{"formula": "Sb2SO6", "sg": "C2/c", "case": "-2.25% biaxial strain in the (010) plane, other dimensions held", "xc": "r2SCAN", "calculated lowest direct band-gap energy E_dir [eV]": 3.702}
{"formula": "In2GaAl2As5", "sg": "I-4m2, #119", "case": "with the lattice vectors of In2GaAl2P5", "xc": "TPSSh", "calculated lowest direct band-gap energy E_dir [eV]": 1.745}
{"formula": "FrYSe2", "sg": "R-3m, #166", "case": "+1.6% [11-20] uniaxial strain", "xc": "HSE06", "calculated lowest direct band-gap energy E_dir [eV]": 3.019, "ΔE vs. the undeformed cell [meV/atom]": 1.419, "uniaxial normal stress (compression negative) [GPa]": 0.846}
{"formula": "Al2GeS", "sg": "I-42d, #122", "case": "(110) plane strained biaxially by -1%", "xc": "LDA", "calculated lowest direct band-gap energy E_dir [eV]": 1.334}
{"formula": "AlN", "sg": "F-43m, #216", "case": "sheared by +3.6% between the [001] and [110] axes", "xc": "M08-SO", "calculated lowest direct band-gap energy E_dir [eV]": 8.341, "measured": "AlN (F-43m): smallest direct gap = 5.93 eV (film, spectroscopic ellipsometry)"}
{"formula": "MgCd3SeTe3", "sg": "Pmm2, #25", "case": "-2% [010] uniaxial strain", "xc": "PBE0-1/3", "calculated lowest direct band-gap energy E_dir [eV]": 2.841}
{"formula": "ordered Si0.5Sn0.5", "sg": "P6_3mc, #186", "xc": "GW (G₀W₀@HSE06)", "calculated lowest direct band-gap energy E_dir [eV]": 1.044}
{"formula": "HfZrTiS6", "sg": "P3m1, #156", "case": "uniaxial strain ∥ [11-20]: +1.5%, transverse dimensions constant", "xc": "HISS", "remark": "doubtful: the cells may differ in a second way, such as a distortion that only some of them made, so their differences needn't come from the stated change", "calculated lowest direct band-gap energy E_dir [eV]": 1.641}
{"formula": "LiIrS2", "sg": "R-3m, #166", "xc": "DSH", "calculated lowest direct band-gap energy E_dir [eV]": 2.508}
{"formula": "RbBa2TaO5", "sg": "Immm, #71", "xc": "r2SCAN", "calculated lowest direct band-gap energy E_dir [eV]": 3.807}
{"formula": "ordered PbS0.8Te0.2", "sg": "R-3m, #166", "case": "(11-20) plane strained biaxially by +1%", "xc": "PBE0", "calculated lowest direct band-gap energy E_dir [eV]": 1.498, "ΔE vs. the undeformed cell [meV/atom]": 1.720, "half-trace of the in-plane stress tensor (compression negative) [GPa]": 0.969}
{"formula": "FePTe", "sg": "P2_1/c, #14", "xc": "GW (G₀W₀@HSE06)", "calculated lowest direct band-gap energy E_dir [eV]": 1.790}
{"formula": "BaFBr", "sg": "P4/nmm, #129", "case": "with the lattice vectors of SrFBr", "xc": "HSE06", "calculated lowest direct band-gap energy E_dir [eV]": 5.636, "measured": "unstrained BaFBr (P4/nmm): optical gap = 7.6 eV (excitation spectrum threshold)"}
{"formula": "LuZnPO", "sg": "R-3m, #166", "case": "uniaxial strain ∥ [1-100]: -2.4%, transverse dimensions constant", "xc": "HSE06", "calculated lowest direct band-gap energy E_dir [eV]": 1.690}
{"formula": "ordered Cd0.8Hg0.2Se", "sg": "R3m, #160", "case": "at 8 GPa", "xc": "DD-RSH-CAM", "calculated lowest direct band-gap energy E_dir [eV]": 1.521}
{"formula": "cubic BAs", "sg": "F-43m", "xc": "PBEsol", "calculated lowest direct band-gap energy E_dir [eV]": 3.239, "measured": "smallest direct gap = 4.12 eV (298 K, ellipsometry)"}
{"formula": "Al2STe2", "sg": "Imm2", "case": "on the lattice of Ga2STe2", "xc": "HISS", "calculated lowest direct band-gap energy E_dir [eV]": 3.734}
{"formula": "ZnAsP", "sg": "I212121", "xc": "r2SCAN", "calculated lowest direct band-gap energy E_dir [eV]": 1.751}
{"formula": "BaS3", "sg": "P-42_1m, #113", "xc": "HISS", "calculated lowest direct band-gap energy E_dir [eV]": 2.949, "measured": "BaS3 (P-421m): optical gap = 2.6 eV (give or take 0.1, at room temperature, from a Tauc plot of transmittance, on a polycrystalline film)"}
{"formula": "Mg2GeO4", "sg": "P-3m1, #164", "xc": "PBEsol", "calculated lowest direct band-gap energy E_dir [eV]": 3.436, "measured": "Mg2GeO4 (spinel, Fd-3m): optical gap = 5.1 eV (film, spectroscopic ellipsometry)"}
{"formula": "Pb4SSe2Te", "sg": "R3m, #160", "case": "at 1.5 GPa", "xc": "HSE06", "calculated lowest direct band-gap energy E_dir [eV]": 0.811}
{"formula": "Bi2SO6", "sg": "C2/c, #15", "xc": "RS-DDH", "calculated lowest direct band-gap energy E_dir [eV]": 4.755}
{"formula": "InPO4", "sg": "Cmmm", "case": "+3.6% shear strain between [010] and [100]", "xc": "HSE06", "calculated lowest direct band-gap energy E_dir [eV]": 3.164, "ΔE vs. the undeformed cell [meV/atom]": 2.055, "shear component of the stress tensor [GPa]": 1.880}
{"formula": "CdMgSSe", "sg": "Pmm2, #25", "xc": "evGW@r2SCAN", "calculated lowest direct band-gap energy E_dir [eV]": 3.418}